Crystal  Space group  System  lab value  Theory  Remark  Result
Cs2AgIrCl6  P-3m1  -  -  HSE06 hybrid DFT  -  lattice constant a 7.331 Å; lattice constant c 6.820 Å; density 4.073 g/cm³; mean distance to the nearest neighbour 2.652 Å
NbW3MoC5  P3m1  -  -  r2SCAN meta-GGA  -  lattice constant a 2.935 Å; lattice constant c 14.22 Å; density 12.53 g/cm³; mean distance to the nearest neighbour 2.194 Å
Ga2Al3P5  R3m  at 4 GPa  -  r2SCAN meta-GGA  -  lattice constant a 3.814 Å; lattice constant c 46.71 Å; density 3.176 g/cm³; mean distance to the nearest neighbour 2.334 Å; shortest distance from Ga to its first shell of neighbours 2.327 Å; longest distance from Ga to its first shell of neighbours 2.335 Å
Li4Br2IClF4  Amm2  -  -  r2SCAN meta-GGA  doubtful: two programs disagree under PBEsol  lattice constant a 4.960 Å; lattice constant b 3.916 Å
Sc4PAsBiSb  P2/m  -  -  r2SCAN meta-GGA  -  lattice constant a 6.866 Å; lattice constant b 3.964 Å; lattice constant c 7.057 Å; density 5.633 g/cm³; mean distance to the nearest neighbour 2.766 Å; β of the conventional cell 108.9 °
Bi2O2Se  I4/mmm  -  a = 3.88, c = 12.16 Å (tetragonal layered)  DFT (PBEsol)  -  lattice constant a 3.874 Å; lattice constant c 12.15 Å; density 9.629 g/cm³; mean distance to the nearest neighbour 2.504 Å; mean distance from Se to its 20 nearest neighbours 3.521 Å
K3TaSeTe3  R3m  -  -  HSE06 hybrid DFT  -  lattice constant a 12.30 Å; lattice constant c 7.094 Å; density 4.071 g/cm³; mean distance to the nearest neighbour 2.809 Å; shortest distance from K to its first shell of neighbours 3.284 Å; longest distance from K to its first shell of neighbours 3.683 Å
La2MnCoSi6  Amm2  -1.5% biaxial strain in the (001) plane  -  r2SCAN meta-GGA  -  lattice constant a 5.839 Å; lattice constant b 5.822 Å; lattice constant c 9.852 Å; density 5.555 g/cm³; mean distance to the nearest neighbour 2.419 Å; shortest distance from Si to its first shell of neighbours 2.260 Å